Calculated properties

Compound  Symmetry  System  Functional  Result  observed
Ni6BAs2  P-62m  on the lattice of Ni6BSi2  DFT (LDA)  computed VBM–CBM gap 0.0 eV  -
monoclinic Sr2FeAs2O8  C2/m, No. 12  -  DFT-r2SCAN  computed E_CBM − E_VBM over the mesh k-points only (may exceed the true Eg, taken as 0 if below 0.1 eV) 1.70 eV  -
monoclinic Y3AlN4  Pm, No. 6  -  DFT-PBEsol  bulk modulus K 130 GPa  -
CsCl-type YRh  -  -  revPBE  V/N 21 A^3/atom  volume = 19.77 Å³/atom (diffraction)